Ti3Mo2Cu in P4/mmm was studied in PBEsol, where its wavenumber of the lowest-lying optical phonon at the Brillouin zone centre (negative if imaginary) equals 73.09 cm-1, its phonon-limited basal-plane resistivity at 300 K equals 30.12 μΩ cm, its ρ_c (phonon-limited, 300 K) equals 56.28 μΩ cm, its λ_ep equals 0.891 and its average distance an electron travels between collisions at 300 K equals 2.511 nm. Within r2SCAN+rVV10, SiWO5 in Amm2 is found to have a near-Fermi-level density of states (DOS, window half-width ≈ 0.2 eV) of 0.148 states/eV per atom. alpha-bismuth trioxide (biaxially strained by -0.8% in the (001) plane) was studied in PBEsol (remark: without LO-TO splitting), where its highest phonon wavenumber at q = 0 (without LO–TO splitting) equals 517 cm-1. Within r2SCAN, Cs2ScLuS4 in P-3m1 is found to have an electron effective mass m* of 0.63 mₑ. Within HSE06, ordered Si0.5Ge0.25Sn0.25 in P3m1 (under an applied pressure of 1 GPa) (remark: doubtful) is found to have a calculated bandgap of 0.24 eV. Ca2LaRuO6 in P-1 (on the lattice of Ba2LaRuO6) was studied in SevenNet-l3i5+D3(BJ) (machine-learned potential) (remark: doubtful: the cells may differ in a second way, such as a distortion that only some of them made, so their differences needn't come from the stated change; without LO-TO splitting), where its highest phonon wavenumber at q = 0 (without LO–TO splitting) equals 595 cm-1. Within PBEsol, Mo6As5P in P-62m is found to have an atomic volume of 15.5 Å³/atom. Within HSE06, magnesium monosulfide in F-43m is found to have an atomic volume of 22.7 Å³/atom. As measured, MgS (Fm-3m) has a volume of 17.61 Å³/atom (diffraction). Within r2SCAN+rVV10, Nb5Fe in P4/mmm (+1.6% biaxial strain in the (001) plane) is found to have a magnetic moment of 0.13 Bohr magnetons per atom. ordered Sc0.2Al0.4Ga0.4N in R3m was studied in r2SCAN+D3(BJ), where its hole effective mass (harmonic mean over directions) equals 0.740 mₑ. BaMgZnSe3 in Cmcm was studied in MVS, where its hole effective mass (harmonic mean over directions) equals 0.576 mₑ. MnSnN2 in I-42d was studied in PET-OMat-S (machine-learned potential) (remark: not the ground state), where its wavenumber of the lowest-lying optical phonon at the Brillouin zone centre (negative if imaginary) equals 132.6 cm-1.